According to DFT (PBEsol), ordered Na0.25Li1.75O [Cm] has a length of lattice vector a of 11.35 Å, a unit-cell edge length b of 3.298 Å, a c-axis length of 5.797 Å, a mass density of 2.110 g cm⁻³, a mean nearest-neighbour distance of 1.946 Å and a lattice parameter β (conventional cell) of 100.3 °. At the SevenNet-l3i5 (machine-learned potential) level, Ca5Zn2O7 [C2/m] shows a mean atomic volume of 13.0 Å3/atom. At the DFT (PBE) level, PtNiSi2 [Pmc21] (+3% biaxial strain in the (100) plane, other dimensions held) shows a density of states within about 0.2 eV of the Fermi energy of 0.287 states/eV per atom, a strain-induced change in total energy of 26.85 meV/atom and a direction-averaged in-plane stress σip (positive for tension) of 9.842 GPa. As measured, LiPdGa2 (Fm-3m) at ambient pressure has a volume of 13.87 Å³/atom (diffraction). At the PET-MAD-S 1.6 (machine-learned potential) level, LiPdGa2 [Fm-3m] (at a pressure of 5 GPa) shows a mean atomic volume of 13.6 Å3/atom. At the DFT (PBE) level, TaVCSn [Pmm2] shows a density of states within about 0.2 eV of the Fermi energy of 0.570 states/eV per atom. At the HSE06 hybrid DFT level, Ge2Bi2Te5 [Cm] shows a theoretical direct band gap of 0.542 eV. At the MACE-MPA-0 (machine-learned potential) level, ordered MgSn0.5Ge0.5O3 [R3] (+0.8% [1-100] uniaxial strain) shows a mean atomic volume of 10.9 Å3/atom. As measured, MnSb (P63/mmc) has a volume of 21.26 Å³/atom (diffraction). According to RPBE, NiAs-type MnSb [P63/mmc] (spins ferromagnetic) has a mean atomic volume of 21.3 Å3/atom. At the DFT (PBE) level, Nb3Cr2N5 [C2/m] (biaxial ε∥ = +1.2%, (100) plane) shows a density of states within about 0.2 eV of the Fermi energy of 0.503 states/eV per atom, a spin polarisation of the electronic states near the Fermi level of 20.59 %, a largest local spin magnetic moment μ_spin of 2.193 μB, a strain-induced change in total energy of 4.513 meV/atom and a direction-averaged in-plane stress σip (positive for tension) of 5.691 GPa. At the r2SCAN meta-GGA level, Mg2CdCaSe4 [Cm] (+3% biaxial (001) strain at constant perpendicular cell length) shows a mean nearest-neighbour distance of 2.660 Å, a minimum first-shell coordination distance d_min of Mg of 2.603 Å and a longest Mg–neighbour distance in the first coordination sphere of 2.707 Å. According to PET-OMat-S (machine-learned potential), Li2MnFeO4 [P2] has a mean atomic volume of 9.5 Å3/atom. At the PBEsol+U level, Sr3Mn2O8 [R-3m] (lattice fixed to that of Ba3Mn2O8) shows a total magnetic moment per atom of 0.31 μ_B/atom. At the DFT-LDA level, Li2SrGeS4 [I-42m] (biaxial ε∥ = +0.8%, (001) plane) shows a harmonic average of the effective mass of holes over crystal directions of 0.708 m_0, a strain-induced change in total energy of 0.683 meV/atom and a direction-averaged in-plane stress σip (positive for tension) of 0.765 GPa. At the LAK level, CrTeO6 [Pmn21] (on the lattice of MoTeO6) (remark: doubtful) shows a density of states within about 0.4 eV of the Fermi energy of 0.393 states/eV per atom. According to r2SCAN meta-GGA, ordered Cs0.5Rb0.5SnBr3 [P4/mmm] (biaxial ε∥ = +2%, (100) plane) has a direction-averaged in-plane stress σip (positive for tension) of 0.985 GPa. Experiment gives Mg0.5Zn0.5O (alloy, P63mc) a band gap of 4.5 eV (film). According to DFT-LDA, ordered Mg0.5Zn0.5O [P3m1] (+3% biaxial (0001) strain at constant perpendicular cell length) has a theoretical direct band gap of 1.603 eV.